Relaxed structures from a DFT study of Cu on Si's site in SiC (F-43m)

They can include metastable forms and reference structures, such as a clean host or a free molecule. Learned potentials proposed many of the starting structures, and made any amorphous part.

A periodic cell (C36CuSi35, charge +1), relaxed in HSE06:
72
Lattice="0 -4.3567 8.7134 8.7134 0 4.3567 -4.3567 8.7134 0" pbc="T T T"
C 1.171 1.176 1.13
C -1.096 3.276 1.095
Si 2.191 -0.026 2.175
Si -0.022 2.188 2.178
Si -2.183 4.359 2.189
Si 0 6.525 2.179
C 1.088 -1.089 3.263
C -1.095 1.092 3.263
C 3.267 1.093 3.263
C 1.093 3.269 3.267
C -1.093 5.446 3.271
C 3.261 5.442 3.265
C 1.081 7.619 3.267
Si 2.154 6.51 4.337
Si 0.004 0.006 4.352
Si 4.353 -0.003 4.357
Si 2.176 2.179 4.355
Si 6.511 2.205 4.381
Si -0.005 4.353 4.351
Si 4.348 4.361 4.36
Si -2.176 6.537 4.359
Cu 4.354 8.709 4.356
C 3.268 -1.088 5.445
C 1.091 1.091 5.441
C 5.432 1.097 5.446
C -1.082 3.259 5.439
C 3.263 3.271 5.443
C 1.082 5.434 5.444
C 5.447 5.438 5.448
C -3.266 5.448 5.452
C 3.182 7.545 5.501
Si 0.022 -2.161 6.534
Si 2.184 0.009 6.53
Si 6.517 0.018 6.538
Si 0.004 2.175 6.536
Si 4.347 2.187 6.538
Si -2.161 4.369 6.528
Si 2.177 4.354 6.535
Si 0.007 6.538 6.528
Si 4.375 6.522 6.538
C 1.101 -1.08 7.621
C 5.439 -1.091 7.631
C -1.075 1.074 7.623
C 3.268 1.093 7.625
C -3.18 3.194 7.578
C 1.091 3.264 7.625
C 5.442 3.268 7.628
C -1.073 5.449 7.62
C 3.267 5.443 7.626
Si 2.205 -2.16 8.685
Si 6.541 -2.176 8.713
Si 0.008 -0.006 8.718
Si 4.356 0.009 8.711
Si -2.155 2.15 8.734
Si 2.178 2.176 8.714
Si 6.53 2.183 8.715
Si 0.007 4.349 8.71
Si 4.36 4.357 8.72
C 5.449 -3.264 9.802
C 3.281 -1.08 9.806
C 7.624 -1.082 9.797
C 1.092 1.085 9.804
C 5.448 1.095 9.81
C -1.08 3.259 9.8
C 3.268 3.267 9.807
Si 4.36 -2.178 10.892
Si 2.177 -0.005 10.887
Si 6.537 0.001 10.895
Si 4.336 2.167 10.892
Si 2.172 4.334 10.896
C 7.548 -3.177 11.937
C 5.434 -1.076 11.979

A periodic cell (C36CuSi35, charge +1), relaxed in DD-RSH-CAM:
72
Lattice="0 -4.3567 8.7134 8.7134 0 4.3567 -4.3567 8.7134 0" pbc="T T T"
C 1.188 1.189 1.147
C -1.093 3.276 1.093
Si 2.195 -0.025 2.18
Si -0.02 2.19 2.18
Si -2.18 4.357 2.188
Si 0.001 6.525 2.18
C 1.089 -1.091 3.262
C -1.092 1.09 3.262
C 3.27 1.094 3.267
C 1.094 3.272 3.268
C -1.093 5.445 3.27
C 3.261 5.443 3.267
C 1.08 7.62 3.268
Si 2.152 6.509 4.336
Si 0.005 0.005 4.352
Si 4.353 -0.002 4.36
Si 2.177 2.182 4.356
Si 6.51 2.207 4.382
Si -0.005 4.352 4.352
Si 4.349 4.362 4.361
Si -2.175 6.536 4.36
Cu 4.355 8.711 4.357
C 3.268 -1.088 5.446
C 1.093 1.089 5.44
C 5.433 1.097 5.447
C -1.083 3.257 5.436
C 3.265 3.271 5.445
C 1.079 5.435 5.444
C 5.449 5.439 5.449
C -3.269 5.446 5.45
C 3.17 7.531 5.513
Si 0.022 -2.16 6.532
Si 2.184 0.008 6.531
Si 6.516 0.019 6.54
Si 0.005 2.175 6.533
Si 4.348 2.187 6.539
Si -2.161 4.37 6.526
Si 2.175 4.354 6.533
Si 0.005 6.538 6.529
Si 4.376 6.52 6.54
C 1.101 -1.083 7.622
C 5.437 -1.093 7.632
C -1.073 1.074 7.621
C 3.268 1.093 7.625
C -3.17 3.18 7.566
C 1.09 3.263 7.624
C 5.443 3.268 7.628
C -1.076 5.447 7.62
C 3.264 5.441 7.626
Si 2.208 -2.159 8.685
Si 6.539 -2.177 8.713
Si 0.011 -0.004 8.717
Si 4.356 0.009 8.71
Si -2.153 2.149 8.734
Si 2.178 2.176 8.713
Si 6.531 2.182 8.712
Si 0.005 4.349 8.71
Si 4.359 4.355 8.718
C 5.444 -3.263 9.801
C 3.281 -1.078 9.806
C 7.622 -1.082 9.795
C 1.093 1.086 9.805
C 5.448 1.096 9.808
C -1.08 3.258 9.802
C 3.267 3.267 9.808
Si 4.359 -2.175 10.893
Si 2.179 -0.003 10.889
Si 6.537 0.003 10.894
Si 4.334 2.166 10.891
Si 2.167 4.334 10.893
C 7.531 -3.164 11.921
C 5.434 -1.073 11.979

A periodic cell (C36CuSi35, charge +1, net moment 4 μB), relaxed in HSE06 with forces of up to 0.22 eV/Å left:
72
Lattice="0 -4.3567 8.7134 8.7134 0 4.3567 -4.3567 8.7134 0" pbc="T T T"
C -1.088 3.271 1.092
C 1.169 1.165 1.163
Si 2.195 -0.003 2.19
Si -0.004 2.182 2.184
Si -2.178 4.353 2.179
Si 0.001 6.529 2.176
C 1.098 -1.085 3.27
C -1.088 1.097 3.265
C 3.285 1.094 3.28
C 1.095 3.28 3.271
C -1.085 5.449 3.266
C 3.259 5.44 3.269
C 1.088 7.626 3.262
Si 0.002 0.002 4.346
Si 2.175 6.525 4.342
Si 4.367 -0.002 4.36
Si 2.186 2.178 4.356
Si 6.528 2.185 4.364
Si 0.002 4.351 4.353
Si 4.355 4.364 4.358
Si -2.173 6.531 4.354
C 3.271 -1.084 5.445
C 1.093 1.096 5.442
C -1.08 3.268 5.435
C 3.268 3.278 5.447
C -3.263 5.45 5.443
C 1.086 5.446 5.443
C 5.449 1.095 5.453
C 5.45 5.448 5.451
C 3.197 7.551 5.516
Si 0.008 -2.173 6.525
Si 2.181 -0.002 6.532
Si 6.531 0.004 6.54
Si -0.001 2.169 6.534
Si 4.357 2.18 6.535
Si -2.174 4.356 6.526
Si 2.179 4.356 6.538
Si 0.002 6.532 6.531
Si 4.367 6.528 6.545
C 1.093 -1.085 7.618
C 5.437 -1.087 7.628
C -1.081 1.083 7.624
C 3.266 1.099 7.62
C -3.196 3.192 7.553
C 1.083 3.274 7.62
C 5.45 3.271 7.629
C 3.27 5.442 7.635
C -1.094 5.452 7.613
Si 2.187 -2.175 8.703
Si 6.533 -2.179 8.71
Si 0.004 -0.011 8.714
Si 4.354 -0.001 8.707
Si -2.168 2.168 8.724
Si 2.174 2.174 8.709
Si 6.535 2.171 8.714
Si 4.356 4.348 8.72
Cu -4.354 4.357 8.712
Si -0.008 4.359 8.705
C 5.433 -3.261 9.79
C 3.274 -1.076 9.8
C 7.629 -1.077 9.791
C 1.089 1.091 9.799
C 5.444 1.086 9.797
C -1.085 3.272 9.802
C 3.261 3.265 9.802
Si 4.357 -2.177 10.893
Si 2.183 -0.002 10.891
Si 6.536 -0.003 10.888
Si 4.343 2.164 10.887
Si 2.167 4.353 10.882
C 7.55 -3.193 11.907
C 5.441 -1.075 11.982

A periodic cell (C36CuSi35, charge +1, net moment 4 μB), relaxed in DD-RSH-CAM with forces of up to 0.24 eV/Å left:
72
Lattice="0 -4.3567 8.7134 8.7134 0 4.3567 -4.3567 8.7134 0" pbc="T T T"
C -1.088 3.27 1.092
C 1.178 1.174 1.172
Si 2.197 -0.004 2.192
Si -0.004 2.184 2.186
Si -2.178 4.353 2.179
Si 0 6.528 2.176
C 1.098 -1.085 3.27
C -1.088 1.097 3.264
C 3.286 1.094 3.282
C 1.095 3.281 3.272
C -1.085 5.448 3.266
C 3.259 5.44 3.27
C 1.088 7.625 3.262
Si 0.003 0.003 4.345
Si 2.174 6.524 4.343
Si 4.368 -0.002 4.361
Si 2.186 2.178 4.356
Si 6.526 2.186 4.364
Si 0.002 4.351 4.354
Si 4.354 4.365 4.358
Si -2.173 6.53 4.354
C 3.271 -1.084 5.445
C 1.093 1.096 5.442
C -1.08 3.267 5.435
C 3.268 3.278 5.447
C -3.264 5.45 5.443
C 1.085 5.446 5.443
C 5.449 1.095 5.453
C 5.45 5.448 5.451
C 3.193 7.545 5.52
Si 0.008 -2.172 6.522
Si 2.181 -0.002 6.532
Si 6.53 0.002 6.54
Si -0.001 2.169 6.533
Si 4.358 2.18 6.536
Si -2.174 4.354 6.526
Si 2.179 4.356 6.538
Si 0.001 6.531 6.531
Si 4.366 6.527 6.546
C 1.094 -1.086 7.618
C 5.436 -1.088 7.628
C -1.08 1.082 7.625
C 3.266 1.099 7.62
C -3.194 3.189 7.55
C 1.083 3.273 7.62
C 5.45 3.271 7.629
C 3.27 5.441 7.636
C -1.095 5.452 7.612
Si 2.189 -2.173 8.703
Si 6.533 -2.18 8.71
Si 0.005 -0.011 8.714
Si 4.354 -0.001 8.707
Si -2.168 2.168 8.723
Si 2.174 2.174 8.708
Si 6.535 2.171 8.714
Si 4.356 4.347 8.721
Cu -4.354 4.354 8.71
Si -0.009 4.359 8.705
C 5.432 -3.261 9.789
C 3.275 -1.075 9.8
C 7.629 -1.076 9.79
C 1.089 1.091 9.799
C 5.444 1.086 9.797
C -1.085 3.272 9.802
C 3.261 3.264 9.802
Si 4.357 -2.177 10.893
Si 2.183 -0.001 10.891
Si 6.536 -0.003 10.888
Si 4.344 2.164 10.887
Si 2.165 4.353 10.88
C 7.542 -3.185 11.898
C 5.44 -1.073 11.982
